Within HSE06, CrTaO4 (P2/c) is found to have a theoretical lowest direct bandgap of 4.13 eV and a theoretical band gap with SOC of 3.94 eV. Experiment gives CrTaO4 (alloy, P42/mnm) a band gap of 2.82 eV (UV-vis diffuse reflectance).
NaAgCa<sub>2</sub>Br<sub>6</sub> (R3) was studied in r²SCAN+rVV10, where its theoretical lowest direct bandgap equals 3.84 eV.
Within HSE06, CsMnSb (P4/nmm) is found to have a theoretical lowest direct bandgap of 1.41 eV and a theoretical band gap with SOC of 1.31 eV.
Within HSE06, Mn<sub>5</sub>V<sub>4</sub>O<sub>12</sub> (C2/c) is found to have a theoretical lowest direct bandgap of 1.95 eV.
Within r2SCAN, Fr<sub>2</sub>In<sub>4</sub>O<sub>7</sub> (P-31m) is found to have a theoretical lowest direct bandgap of 1.85 eV, a theoretical band gap with SOC of 1.76 eV and a theoretical minimum direct band gap with spin-orbit coupling of 1.76 eV.
SrAs (P-62m) was studied in GW (G0W0 from r²SCAN), where its theoretical lowest direct bandgap equals 1.99 eV, its QP weight at the VBM equals 0.77, its renormalisation factor Z at the conduction-band minimum equals 0.77, its theoretical band gap with SOC equals 1.11 eV and its theoretical minimum direct band gap with spin-orbit coupling equals 1.93 eV.
Within r²SCAN+rVV10, C2H6N8O3 (P-1) is found to have a theoretical lowest direct bandgap of 2.10 eV.
Within HSE06, erbium pyrogermanate (P4<sub>1</sub>2<sub>1</sub>2) (remark: 4f levels left out) is found to have a theoretical lowest direct bandgap of 5.77 eV.
CoNb<sub>2</sub>(P<sub>2</sub>O<sub>7</sub>)<sub>3</sub> (P2<sub>1</sub>/c) was studied in HSE06, where its theoretical lowest direct bandgap equals 2.45 eV.
Na<sub>3</sub>Th(CO<sub>3</sub>)<sub>4</sub> (R32) was studied in r2SCAN, where its theoretical lowest direct bandgap equals 0.80 eV and its theoretical band gap with SOC equals 0.78 eV.
Within HSE06, Cu<sub>2</sub>HgSiSe<sub>2</sub>S<sub>2</sub> (Fmm2) is found to have a theoretical lowest direct bandgap of 1.32 eV, a theoretical band gap with SOC of 1.30 eV and a theoretical minimum direct band gap with spin-orbit coupling of 1.30 eV.
Co<sub>3</sub>B<sub>7</sub>O<sub>13</sub>I (R3c) was studied in HSE06, where its theoretical lowest direct bandgap equals 4.48 eV and its theoretical band gap with SOC equals 4.34 eV.
Ba3Ta2Se8 (P2) was studied in HSE06, where its theoretical lowest direct bandgap equals 1.21 eV, its theoretical band gap with SOC equals 0.96 eV and its theoretical minimum direct band gap with spin-orbit coupling equals 1.16 eV.
FeTiV4O12 (C2) was studied in HSE06, where its theoretical lowest direct bandgap equals 1.65 eV.
ordered CdTe0.25Se0.25S0.5 (I-42m) was studied in GW (G0W0 from r²SCAN), where its theoretical lowest direct bandgap equals 1.82 eV, its QP weight at the VBM equals 0.77, its renormalisation factor Z at the conduction-band minimum equals 0.80, its theoretical band gap with SOC equals 1.68 eV and its theoretical minimum direct band gap with spin-orbit coupling equals 1.68 eV.
Rb3AgF6 (P21/c) was studied in HSE06, where its theoretical lowest direct bandgap equals 3.08 eV.
Within HSE06, C<sub>10</sub>H<sub>6</sub>F<sub>2</sub>N<sub>4</sub> (P-1) is found to have a theoretical lowest direct bandgap of 2.39 eV and a theoretical band gap with SOC of 2.35 eV.
BaGaAlTe4 (P4/nbm) was studied in HSE06, where its theoretical lowest direct bandgap equals 1.67 eV, its theoretical band gap with SOC equals 1.41 eV and its theoretical minimum direct band gap with spin-orbit coupling equals 1.41 eV.
Within HSE06, BaSr(SeO<sub>3</sub>)<sub>2</sub> (R-3) is found to have a theoretical lowest direct bandgap of 5.95 eV and a theoretical band gap with SOC of 5.65 eV.
C2H6O6P2Pu (P21/c) was studied in HSE06, where its theoretical lowest direct bandgap equals 3.21 eV.
Sn3Se2S2 (C2/m) was studied in HSE06, where its theoretical lowest direct bandgap equals 0.71 eV, its theoretical band gap with SOC equals 0.69 eV and its theoretical minimum direct band gap with spin-orbit coupling equals 0.71 eV.
Within HSE06, VCrGa (I4mm) is found to have a theoretical lowest direct bandgap of 1.62 eV.
K<sub>2</sub>Pd(OH)<sub>6</sub> (R-3) was studied in HSE06, where its theoretical lowest direct bandgap equals 3.79 eV and its theoretical band gap with SOC equals 3.79 eV.
K3OI (Pm-3m) was studied in HSE06, where its theoretical lowest direct bandgap equals 2.37 eV, its theoretical band gap with SOC equals 2.36 eV and its theoretical minimum direct band gap with spin-orbit coupling equals 2.36 eV.
Y<sub>3</sub>ReO<sub>7</sub> (C222<sub>1</sub>) was studied in HSE06, where its theoretical lowest direct bandgap equals 1.87 eV.
Within HSE06, RbBePuSe<sub>3</sub> (P2<sub>1</sub>/m) is found to have a theoretical lowest direct bandgap of 2.11 eV.
Tl4ICl3 (Cmmm) was studied in r²SCAN+rVV10, where its theoretical lowest direct bandgap equals 2.12 eV and its theoretical band gap with SOC equals 1.85 eV.
SrAg<sub>2</sub>SnSe<sub>2</sub>S<sub>2</sub> (C2) was studied in HSE06, where its theoretical lowest direct bandgap equals 1.40 eV, its theoretical band gap with SOC equals 0.83 eV and its theoretical minimum direct band gap with spin-orbit coupling equals 1.40 eV.
C5H8N2O5 (P-1) was studied in r²SCAN+rVV10, where its theoretical lowest direct bandgap equals 4.79 eV.
Within HSE06, Pb4ScTa3O13 (R3m) is found to have a theoretical lowest direct bandgap of 3.20 eV, a theoretical band gap with SOC of 2.57 eV and a theoretical minimum direct band gap with spin-orbit coupling of 3.07 eV.
PbLaInCl<sub>6</sub> (P-31c) was studied in HSE06, where its theoretical lowest direct bandgap equals 4.32 eV, its theoretical band gap with SOC equals 3.57 eV and its theoretical minimum direct band gap with spin-orbit coupling equals 3.60 eV.
Within HSE06, Rb2SrPbF6 (Fm-3m) is found to have a theoretical lowest direct bandgap of 5.99 eV, a theoretical band gap with SOC of 5.59 eV and a theoretical minimum direct band gap with spin-orbit coupling of 5.59 eV.